Simulation summary

At the hybrid DFT (HSE06) level, Ba3SiS4O (R3m) shows a calculated energy gap of 3.92 eV.
At the DFT-PBEsol level, Ba$_5$Hf$_4$S$_{13}$ (I4/mmm) shows a calculated energy gap of 0.48 eV.
At the DFT-PBEsol level, InScN2 (P-3m1) (P-3m1 order with 50% unlike pairs) shows a calculated energy gap of 1.07 eV.
In the lab, C4H8N2O3 (P21) at ambient pressure shows an optical gap of 4.95 eV (powder, 300 K, optical absorption onset). At the GW (G0W0 from r2SCAN) level, C$_4$H$_8$N$_2$O$_3$ (P2$_1$) (P = 3 GPa) shows a calculated energy gap of 7.36 eV.
According to vdW-DF2, IrSn$_8$ (P-62m) has a calculated energy gap of 0.00 eV.
According to DFT (LDA), CrFe$_5$Al$_4$ (P4/mmm) has a calculated energy gap of 0.00 eV.
At the rev-vdW-DF2 level, ordered MoS$_{0.5}$Se$_{1.5}$ (P3m1) (biaxial ε$_∥$ = +1.5%, (0001) plane) shows a calculated energy gap of 0.57 eV.
In experiments on unstrained Hf3S5Se (alloy, P-3m1), the band gap is 1.73 eV (300 K, optical absorption edge). According to HSE06+D3, Hf$_3$S$_5$Se (Cm) (under +0.75% shear between [010] and [100]) has a calculated energy gap of 1.68 eV.
According to N12, YCrPd$_6$ (P4/mmm) (remark: not the ground state) has a calculated energy gap of 0.00 eV.
Measurements on unstrained Sr2MoO4 (I4/mmm) find a band gap of 0 eV (a metal, no gap). At the rMGGAC level, layered perovskite Sr2MoO4 (I4/mmm) (+2% uniaxial strain along [001]) shows a calculated energy gap of 0.00 eV.
At the HSE12s level, RuCu$_3$Al$_4$ (P4/mmm) shows a calculated energy gap of 0.00 eV.
According to DFT-PBEsol, SrSnS$_3$ (Pm-3m) has a calculated energy gap of 0.00 eV.
At the GW (G0W0 from r2SCAN) level, ordered PbSe$_{0.8}$Te$_{0.2}$ (P3m1) shows a calculated energy gap of 1.18 eV.
At the B1WC level, Na$_2$BePbP$_2$ (P3m1) (biaxial ε$_∥$ = -1%, (0001) plane) shows a calculated energy gap of 0.94 eV.
According to HSE06+D3(BJ), C$_{30}$H$_{20}$OTe (P-1) has a calculated energy gap of 1.96 eV.
According to DFT-PBEsol, Sc$_3$InAl$_2$N$_6$ (Amm2) has a calculated energy gap of 0.61 eV.